Computed values

compound; space group; case; functional; average volume per atom [Å³ per atom]; observed
AlN (aluminium nitride); #225; -; MEAM (force field); 9; AlN (P63mc): volume = 10.43 Å³/atom (diffraction)
NbAs; I41md; -; PBEsol; 17; volume = 17.39 Å³/atom (diffraction)
Br1 Cl2 P3 Zn6; #157; -; PBE+D3(BJ); 23; -
Cr1 Mn1 O4; #65; -2.25% uniaxial strain along [100]; PBE; 9; unstrained Cr1 Mn1 O4 (Cmcm): volume = 12.84 Å³/atom (298 K, diffraction)